r2SCAN, of the electrons alone, at long wavelengths predicts that BiGeSbO6 (P312) has a refractive index n of 2.152 and a linear birefringence of 0.000. PBEsol predicts that PON (Cc) has a calculated density of 2.66 g/cm3. r2SCAN gives Li<sub>2</sub>CuO<sub>2</sub> (C2/m) a calculated density of 3.98 g/cm3, a formation energy with respect to competing phases of 31 meV atom⁻¹ and a cohesive energy per atom of 4.07 eV atom⁻¹. Experimentally, Li2CuO2 (Immm) has a density of 3.68 g/cm³ (single crystal, X-ray diffraction). r2SCAN+rVV10 gives Ba<sub>2</sub>RhH<sub>4</sub> (I4/mmm) a cell volume per atom of 18.0 Å³/atom. r2SCAN predicts that K<sub>2</sub>LaNb<sub>2</sub>O<sub>7</sub> (I4/mmm) has a calculated density of 4.92 g/cm3, a formation energy with respect to competing phases of 0 meV atom⁻¹, a cohesive energy per atom of 6.13 eV atom⁻¹ and a Fermi-level density of states of 0.10 per eV per atom. r2SCAN+rVV10 predicts that AgScS2 (P63mc) has a cell volume per atom of 19.1 Å³/atom. PBEsol, for the best-conducting or the mean polarisation gives Sr<sub>2</sub>RhHg (Fm-3m) (wavelength: 633, thickness: 10) (remark: above a zero of ε1 at 0.84 eV that is too damped to count) an energy ħω_pl of the lowest plasma resonance (highest-conductivity or mean polarisation) of 7.32 eV. r2SCAN predicts that Sc3CoC4 (Immm) has a ΔE<sub>f</sub> of -0.54 eV atom⁻¹. optB86b-vdW gives LuTiO3Cl (C2/m) a net magnetization of 0.00 μB/atom. r2SCAN+rVV10 predicts that 3R-Lu<sub>2</sub>CCl<sub>2</sub> has a net magnetization of 0.00 μB/atom. r2SCAN predicts that KLiZnS<sub>2</sub> (I-4m2) has a cell volume per atom of 20.5 Å³/atom. r2SCAN predicts that SrBeAsH (P4/nmm) has a calculated density of 4.21 g/cm3 and a formation energy with respect to competing phases of 100 meV atom⁻¹. Pollmann-Büttner model on r2SCAN+rVV10, with the ions' screening predicts that CsNaTe (Pnma) has a direct exciton binding energy including phonon screening of 0.0830 eV and an exciton radius for the direct transition with phonon screening of 13.0 Å. PBEsol gives Na<sub>3</sub>Ir<sub>4</sub>Sb<sub>4</sub> (I-43m) an intrinsic (phonon-limited) resistivity along the easy transport direction at room temperature of 51.59 uOhm cm, a maximum-to-minimum directional resistivity ratio of 1.00, a Ziman resistivity ρ<sub>e</sub>-ph at T = 77 K of 10.13 uOhm cm, a phonon-limited temperature coefficient of resistivity α (300 K) of 0.35 % per K, a τ<sub>Drude</sub>(300 K) of 13.5 fs and a plasma frequency (PBEsol) of 2.65 eV. r2SCAN+rVV10 gives ZnTe (F-43m) a net magnetization of 0.00 μB/atom. HSE06+D3 gives BrCl (Cmcm) a calculated E<sub>g</sub> (direct) of 3.23 eV, a calculated density of 3.30 g/cm3 and a formation energy with respect to competing phases of 19 meV atom⁻¹. HSE06 gives AsTeCl (C2/m) a calculated bandgap of 0.61 eV. r2SCAN predicts that BiNbO<sub>4</sub> (C2/c) has a cell volume per atom of 13.2 Å³/atom. Measurements on BiNbO4 (P-1) find a volume of 13.55 Å³/atom (diffraction). r2SCAN+D4 gives Lu2SiBr2 (P-3m1) a calculated density of 6.54 g/cm3 and a formation energy with respect to competing phases of -8 meV atom⁻¹. HSE06 predicts that BeSnN<sub>2</sub> (Pna2<sub>1</sub>) has a calculated bandgap of 2.56 eV. r2SCAN+rVV10 gives Nb<sub>2</sub>CAs MAX phase a Drude plasma energy (maximum over directions) of 5.82 eV and a plasma frequency ratio (largest/intermediate) of 1.2. r2SCAN gives PdHg (Pm-3m) an α<sub>sol</sub> (flat surface) of 33 %, a −Re(ε)/Im(ε) at a wavelength of 633 nm of 0.43, a reflectivity at 633 nm of 55 % and a visible light transmittance of a film 10 nm thick of 40 %. r2SCAN+rVV10 predicts that InI (Cmcm) has a calculated band gap volume deformation potential of 5.21 eV, a pressure derivative of the band gap of -273.0 meV per GPa and a calculated derivative of the smallest direct bandgap with respect to ln V of 3.42 eV. PET-MAD, harmonic (on a structure that the potential relaxed and DFT didn't) predicts that SrAg<sub>2</sub>Sn<sub>2</sub> (I4/mmm) (element: Sr) has a wavenumber of the lowest-lying q = 0 optical phonon computed with an ML potential (negative for an unstable mode) of 11 cm⁻¹, a highest Γ-point phonon frequency without LO-TO splitting (machine-learning potential) of 174 cm⁻¹, a lowest vibrational wavenumber among modes that double the unit cell (machine-learned force field, negative when imaginary) of 12 cm⁻¹ and a highest phonon frequency from a machine-learned interatomic potential of 183 cm⁻¹. r2SCAN+rVV10 predicts that Lu<sub>2</sub>HBr<sub>2</sub> (R-3m) has a ΔE<sub>f</sub> of -1.24 eV atom⁻¹. r2SCAN+rVV10 gives PbSn2SeI4 (I4/mcm) a calculated density of 6.49 g/cm3 and a cohesive energy per atom of 2.81 eV atom⁻¹. r2SCAN, from the Fermi surface gives Mn<sub>2</sub>Rh<sub>4</sub>SnGe (R-3m) a mean free-carrier plasma frequency ω<sub>pl</sub> of 4.43 eV. a fit to the RPA's screening (on r2SCAN's bands) predicts that TlAgSe (P4/nmm) has an inverse screening length of 1.23 Å⁻¹. r2SCAN+rVV10 gives BeGeN2 (Pna21) a ΔE<sub>f</sub> of -0.83 eV atom⁻¹. r2SCAN predicts that Cu<sub>3</sub>Tl<sub>2</sub>Ga<sub>8</sub>Pb<sub>2</sub> (I4/mmm) (without spin polarization) has a cell volume per atom of 20.6 Å³/atom. rev-vdW-DF2 gives BiTeI (R-3m) a net magnetization of 0.00 μB/atom. r2SCAN gives Ba<sub>5</sub>Sb<sub>2</sub>O<sub>2</sub> (P4/mmm) a net magnetization of 0.00 μB/atom.